{"compound": "trigonal HfSi₅C₆", "space_group": "P3m1", "method": "DFT-PBE", "theoretical smallest valence-to-conduction band gap at the same k-point [eV]": 1.207}
{"compound": "BaSrZr2O6", "space_group": "Pmm2", "method": "RPBE", "effective mass of electrons [m0]": 0.62}
{"compound": "hexagonal Ti₂NCl", "space_group": "P6̄m2", "method": "PET-OMAD-S (machine-learned potential)", "softest optical mode frequency at q = 0 (negative if unstable) [cm⁻¹]": 213.5}
{"compound": "rhombohedral zinc germanium nitride (ZnGeN₂)", "space_group": "R3m", "method": "WC", "remark": "doubtful: it includes the strain energy of another functional's geometry", "formation energy from the elements [eV atom⁻¹]": -0.1}
{"compound": "FeNi", "space_group": "Pm-3m", "method": "DFT-PBE", "mass per unit volume [g/cm3]": 8.202, "mean NN distance [Å]": 2.470, "unit-cell edge length a [Å]": 2.852, "average of the 8 shortest interatomic distances from the Ni site [Å]": 2.470, "observed": "FeNi (tetrataenite, P4/mmm): density 8.275 g/cm³ (calculated from cell)"}
{"compound": "orthorhombic Ba₂BiTaO₆", "space_group": "Amm2", "system": "relaxed from orthorhombic Amm2", "method": "DFT-PBEsol", "theoretical smallest valence-to-conduction band gap at the same k-point [eV]": 0.721, "observed": "Ba2BiTaO6 (R-3): band gap 3.2 eV (film, 40 nm, optical absorption)"}
{"compound": "monoclinic YSc₂InN₄", "space_group": "C2/m", "method": "PET-MAD-S 1.6 (machine-learned potential)", "formation energy from the elements [eV atom⁻¹]": -1.6}
{"compound": "hexagonal ordered YIn₀.₅Ga₀.₅O₃", "space_group": "P6̄m2", "method": "DFT-PBE", "mass per unit volume [g/cm3]": 5.576, "mean NN distance [Å]": 2.084, "unit-cell edge length a [Å]": 3.628, "c-axis lattice parameter [Å]": 11.97, "average of the 6 shortest interatomic distances from the Y site [Å]": 2.311}